When chalcopyrite AgAlSe2 (I-42d) (on the lattice of AgGaSe2) is calculated with DFT-LDA, the mean electron effective mass is 0.10 m_e.
We ran DFT-LDA on ordered CdS$_{0.75}$Se$_{0.25}$ (P3m1) and found that its volume is 25 Å³/atom.
When MgHg7S6Se2 (P3m1) is calculated with r²SCAN, the volume is 27 Å³/atom.
When CaSi$_6$N$_8$ (Imm2) is calculated with PET-MAD-S 1.6 (machine-learned potential), the volume is 12 Å³/atom.
We ran vdW-DF2 on HfAuGe (I4/mmm) and found that its density of states within about 0.2 eV of the Fermi level is 0.265 states/eV per atom.
We ran BLYP on rhombohedral perovskite KNbO$_3$ and found that its volume is 14 Å³/atom. Measurements on KNbO3 (P4mm) find a volume of 12.98 Å³/atom (diffraction).
When TiVSi$_2$ (Pmm2) ((010) biaxial strain, ε = +2.4%) is calculated with r²SCAN (remark: doubtful), the energy relative to the unstrained cell is 7.762 meV/atom.
We ran GGA-PBEsol on SrMg (Pm-3m) (on the lattice of SrCd) and found that its density of states within about 0.2 eV of the Fermi level is 0.785 states/eV per atom and its mean Fermi velocity is 4.808 10⁵ m/s.
When MoTaNbC$_3$ (P3m1) is calculated with r²SCAN, the formation energy is -0.4 eV/atom.
When Ge3Si3N8 (P-6) (+1.6% biaxial strain in the (11-20) plane) is calculated with PET-OMat-S (machine-learned potential), the energy relative to the unstrained cell is 7.137 meV/atom and the mean in-plane stress, positive in tension is 6.011 GPa.
When Ga2Al2BP5 (R3m) (-1.5% uniaxial strain along [11-20]) is calculated with GGA-PBE, the lattice constant a is 3.765 Å, the lattice constant c is 46.66 Å, the density is 3.155 g/cm³, the mean distance to the nearest neighbour is 2.249 Å, the shortest distance from P to its first shell of neighbours is 1.976 Å and the longest distance from P to its first shell of neighbours is 2.375 Å.
We ran GGA-PBEsol on GeSc$_2$Se$_2$Te$_2$ (Imm2) (under uniaxial strain of -3% in the [001] direction) (remark: doubtful: the gap is so narrow that the bands may be crossed or inverted) and found that its calculated band gap is 0.1 eV.
We ran DFT-LDA on PtPdAu$_2$ (P2/m) (remark: doubtful: it includes the strain energy of another functional's geometry) and found that its formation energy is 0.0 eV/atom.
We ran r²SCAN on CsLiCrO$_4$ (F$\bar{4}$3m) and found that its shear modulus (Hill average) is 14.66 GPa, its Young's modulus (Hill average) is 39.10 GPa, its elastic constant C11 is 50.79 GPa, its elastic constant C12 is 33.27 GPa and its elastic constant C44 is 20.70 GPa.
We ran PBE+D3(BJ) on TaMoAs$_2$Cl$_2$ (Cm) and found that its volume is 18 Å³/atom.
We ran GGA-PBEsol on Fe$_5$Co$_2$MnPtNi (Pm) and found that its formation energy is 0.0 eV/atom.
We ran GGA-PBE on InSn (C222) and found that its density of states within about 0.2 eV of the Fermi level is 0.494 states/eV per atom.
When ZnSnPSb (Pmm2) is calculated with MACE-MPA-0 (machine-learned potential), the volume is 28 Å³/atom.
When MgZn$_2$Se$_3$ (P3m1) is calculated with MACE-MPA-0 (machine-learned potential), the lowest optical phonon at the zone centre (negative if imaginary) is 29.34 cm⁻¹.
We ran DFT-LDA on a freestanding sheet of TaSe$_2$ and found that its work function is 5.6 eV.
We ran GGA-PBEsol on calcite-type ScBO3 (R-3c) (remark: without LO-TO splitting) and found that its highest zone-center phonon frequency is 1216 cm-1.
We ran r²SCAN on fcc Cu and found that its elastic constant C44 is 90.56 GPa, its Poisson's ratio (Hill average) is 0.342, its longitudinal speed of sound in a polycrystal is 5.088 km/s, its transverse speed of sound in a polycrystal is 2.496 km/s and its elastic Debye temperature is 370.1 K. As measured, it has a C44 of 75.3 GPa (fcc, single crystal, 298 K), a Poisson's ratio of 0.34 (polycrystal, 295 K), a longitudinal speed of sound of 4759 m/s (fcc, bulk waves), a transverse speed of sound of 2.33 km/s (annealed) and a Debye temperature of 343 K (compiled low-temperature limit).
When MoVTe$_4$ (P$\bar{6}$m2) is calculated with rev-vdW-DF2, the volume is 25 Å³/atom.
When In$_2$CS (P3m1) is calculated with PBE+D3(BJ), the volume is 21 Å³/atom.